Calculated properties

Within EDIP (force field), silicon-III (-1.5% biaxial strain in the (001) plane) (remark: without LO-TO splitting) is found to have a highest optical phonon frequency at Γ of 558 cm^-1. As measured, unstrained Si (Fd-3m) has a highest zone-centre phonon of 520.9 cm⁻¹ (Raman).
Within DFT-PBEsol, Rb2InGaSe4 in I-42m is found to have a volume of 28.6 Å^3/atom.